Calculated properties

With r²SCAN, we obtain for AcPtSi (101) (No. 109) a surface energy of 1.20 J/m².

With r²SCAN, we obtain for AlWO4 (C2/m) (no spin) a volume of 9.9 Å³ per atom. As measured, AlWO4 (C2/m) has a volume of 9.78 Å³/atom (diffraction).

Calculations on BaZn (No. 221) with GGA-PBE yield a density of 4.88 g/cm³, an energy above competing phases of -2 meV/atom, a cohesive energy of 1.67 eV/atom and a states at Fermi level of 0.74 per eV per atom.

Calculations on SnS, doped with 10^18.75 cm⁻³ Na, grown at 350 °C with anion share 1 with VASP (PBEsol with hybrid band edges) (remark: an upper limit) yield a log10 of the compensating charge per cm³ of 12.

With DFT-LDA, we obtain for F6HfNaRb (No. 2) an energy of formation of -3.62 eV per atom.

Calculations on CsRh2P2 (I4/mmm) with GGA-PBE yield an energy of formation of -0.77 eV per atom.

With r²SCAN+rVV10, we obtain for BaBiO2Cl (Cmcm) a volume of 21.5 Å³ per atom.

Calculations on the (001)-oriented silicon surface with 1 N and 3 H as extra atoms (structure no. 791485) with our DFT code (PBEsol) yield an energy from the start of -2.10 eV.

With r²SCAN, we obtain for HfO2: polar orthorhombic HfO2 with 4 C and 1 N added, and 3 O removed, in charge state +1, structure 8e3c78 an energy from the start of -1.05 eV.

With HSE, we obtain for AlLiN4Si2 (No. 82) a computed band gap of 4.61 eV.

With r²SCAN+rVV10, we obtain for BrClSr (No. 62) a volume of 27.1 Å³ per atom.

Calculations on CGd3Sn (No. 221) with r²SCAN yield a volume of 24.2 Å³ per atom.

With r²SCAN, we obtain for GeNiSb (No. 166) a density of 7.07 g/cm³, a cohesive energy of 3.79 eV/atom and a states at Fermi level of 0.302 per eV per atom.

Calculations on La2N (R-3m) with r²SCAN yield an energy of formation of -1.01 eV per atom.

Calculations on Th2N2SeBr (Cmce) with r²SCAN yield a net moment of 0.00 μB per atom.

Calculations on In2O3: In2O3 with 1 Al, 1 N and 2 H added, and 1 In removed, in charge state −1, structure 30bd1e with r²SCAN yield an energy from the start of -1.35 eV.

With r²SCAN+rVV10, we obtain for F6PbSnSr (No. 63) a density of 5.63 g/cm³, an energy above competing phases of 37 meV/atom and a cohesive energy of 4.61 eV/atom.

Calculations on HPd3Sr (No. 221) with r²SCAN+rVV10 yield an energy of formation of -0.40 eV per atom.

With r²SCAN, we obtain for the (100) surface of RuIr (Pmma) a work function of 5.36 eV.

Calculations on As2Cs3Lu (No. 49) with r²SCAN+rVV10 yield a volume of 41.3 Å³ per atom.

With r²SCAN+D4, we obtain for BrGaTe (010) (No. 58) a surface energy of 0.10 J/m².

Calculations on BaCdO2 (No. 62) with r²SCAN+rVV10 yield a volume of 16.7 Å³ per atom. In experiments on it, the volume is 16.86 Å³/atom (diffraction).

With r²SCAN+rVV10, we obtain for cubic aluminium phosphide an energy of formation of -0.73 eV per atom. In experiments on it, the formation enthalpy is -166.5 kJ/mol (single crystal, 298 K).

Calculations on a neutral Al vacancy defect (Vac_{Al}) in AlLiMg2Se4 (No. 7) with r²SCAN yield a change of the net moment by a vacancy of 1 μB.

Calculations on CaTb2Mg2Ni3 (Cm) with GGA-PBEsol (remark: 4f moments left out) yield a net moment of 0.00 μB per atom.

With our DFT code (r²SCAN), we obtain for ZnSe doped to 10^17.33 cm⁻³ with lithium and grown at 1000 °C with the anion chemical potential a fraction 0.98 of the way from the anion-poor to the anion-rich limit a log10 of the holes per cm³ of 18.07, a log10 of the compensating charge per cm³ of 15.04 and a supersaturation of -1.21 eV.

With HSE, we obtain for H5N5Th4 (No. 1) a computed band gap of 2.98 eV.

With r²SCAN, we obtain for BLiPt3 (10-10) (No. 189) a surface energy of 1.53 J/m².

With r²SCAN, we obtain for LuTaO4 (lutetium orthotantalate) (No. 88) a static permittivity of 22.0. In the lab, LuTaO4 (M'-type fergusonite, P2/a, P2/c) shows a static permittivity of 16.2 (ceramic, 300 K, infrared reflectivity fit).

With r²SCAN+D4, we obtain for PtTe (No. 166) an energy of formation of -0.23 eV per atom.

With r²SCAN, we obtain for BaH2Pd (110) (No. 123) (terminated at a different atomic plane) (remark: perhaps lowered by a distortion) a surface energy of 0.59 J/m².

With r²SCAN, we obtain for TaSi2 (tantalum disilicide) (No. 63) an energy of formation of -0.25 eV per atom. In the lab, TaSi2 (hexagonal, P6222) shows a formation enthalpy of -119.3 kJ/mol, or -0.4122 eV/atom.